Computed values

- Hf2TaS3Te3 (P3m1): HSE06 hybrid DFT (remark: doubtful: it includes the strain energy of another functional's geometry) formation energy -1.09 eV atom⁻¹
- fcc Ir (Fm-3m), +0.8% uniaxial strain along [110]: DFT (PBEsol) D(E) averaged from about 0.2 eV below to about 0.2 eV above EF 0.905 states/eV per atom, average vF 7.950 10⁵ m/s, free-carrier plasma energy averaged over all directions 10.70 eV, product of resistivity and electron mean free path, averaged over directions 3.687 10⁻¹⁶ Ω m², strain-induced change in total energy 1.727 meV/atom, tension-positive uniaxial stress 4.838 GPa [lab value: Ir (Fm-3m): product of resistivity and mean free path = 3.8 10⁻¹⁶ Ω m² (film, 295 K, by Fuchs' model, Fuchs-Sondheimer fit of resistivity against thickness)]
- CdGaAsS (R3m), +1% (0001) biaxial strain: HLE17 calculated Eg 0.83 eV
- Cd6Se2TeS3 (P1): Stillinger-Weber (force field) (remark: without LO-TO splitting) highest-frequency Γ mode without LO–TO splitting 361 cm^-1
- Zr2InAl (P4/mmm), -1% (100) biaxial strain: HSE06 hybrid DFT calculated Eg 0.00 eV
- RbKHgO2 (I4mm): r2SCAN meta-GGA a-axis lattice constant 4.029 angstrom, unit-cell parameter c 14.20 angstrom, ρ_calc 5.148 g/cm3, average nearest-neighbor distance 2.278 angstrom
- LaRuZn (P-6m2): r2SCAN meta-GGA ρ_calc 7.774 g/cm3, average nearest-neighbor distance 2.736 angstrom, a-axis lattice constant 4.331 angstrom, unit-cell parameter c 4.016 angstrom, avg. NN distance at the Ru site (3 neighbors) 2.500 angstrom
- CdMoN2 (P63mc): DFT (PBEsol) D(E) averaged from about 0.2 eV below to about 0.2 eV above EF 0.150 states/eV per atom, Voigt–Reuss–Hill shear modulus 90.91 GPa, VRH-averaged elastic modulus E 237.1 GPa, elastic constant C11 398.3 GPa, elastic constant C12 139.1 GPa, elastic constant C13 83.63 GPa
- BeO (I4/m), +3% biaxial strain in the (001) plane: r2SCAN meta-GGA lattice strain Δd/d0 of the (001) planes -1.391 %
- CsK3AuCl3 (Pm-3m): DFT-LDA average electron effective mass 0.57 m₀
- AgCu2Ga (P-6m2), lattice parameters set to AgCu2Al values: r2SCAN meta-GGA D(E) averaged from about 0.2 eV below to about 0.2 eV above EF 0.205 states/eV per atom, average vF 10.51 10⁵ m/s
- W2RuAl (Cmmm): DFT (PBEsol) volume 14.8 Å3/atom
- HfTaRh2 (P-1): HSE06 hybrid DFT (remark: doubtful: the cell and its end members may not have kept one structure) TaRh–HfRh mixing energy (P21/m endmembers as reference) 16.60 meV/atom
- NaLiTa2S4 (P-3m1), -0.5% (0001) biaxial strain: r2SCAN meta-GGA volume 16.5 Å3/atom
- Sc2Al2AsS3 (Imm2): HSE12 volume 18.4 Å3/atom
- In3Ga2Bi5 (R3m): PET-OMAD-S (machine-learned potential) bulk modulus B 36 GPa
- MnCoSi4 (P4/mmm), on the lattice of MnOsSi4: DFT (PBEsol) calculated Eg 0.00 eV
- Pb2SnS3 (P21/m): DFT (PBEsol) (remark: without LO-TO splitting) highest-frequency Γ mode without LO–TO splitting 234 cm^-1
- V3Zn (Pm-3n): r2SCAN meta-GGA frequency of the lowest Γ-point optical mode (negative values denote imaginary frequencies) 106.0 cm^-1
- YTiNb2Ge2 (P4mm), lattice parameters set to YScNb2Ge2 values: DFT (PBEsol) D(E) averaged from about 0.2 eV below to about 0.2 eV above EF 0.862 states/eV per atom, free-carrier plasma energy averaged over all directions 3.123 eV, Drude ħω_p (ab-plane component) 3.295 eV, bare c-axis plasma frequency ωp,c 2.745 eV, product of resistivity and electron mean free path, averaged over directions 16.09 10⁻¹⁶ Ω m², ρ0λ within the basal plane 14.46 10⁻¹⁶ Ω m²
- Sr2Cr3As2O2 (I-4m2), at 4 GPa: mBEEF volume 16.3 Å3/atom
- Mg3Zn3S2Te3Se (Cm), uniaxially strained by +2% along [010]: r2SCAN meta-GGA frequency of the lowest Γ-point optical mode (negative values denote imaginary frequencies) 42.22 cm^-1, average high-frequency dielectric constant 5.609, static refractive index n(0) averaged over directions 2.368
- CdZn3SeTe3 (Pmm2): r2SCAN+rVV10 formation energy -0.58 eV atom⁻¹
- Ru2GaAl (P4/mmm), lattice parameters set to Co2GaAl values: vdW-DF-cx D(E) averaged from about 0.2 eV below to about 0.2 eV above EF 0.650 states/eV per atom, average vF 5.346 10⁵ m/s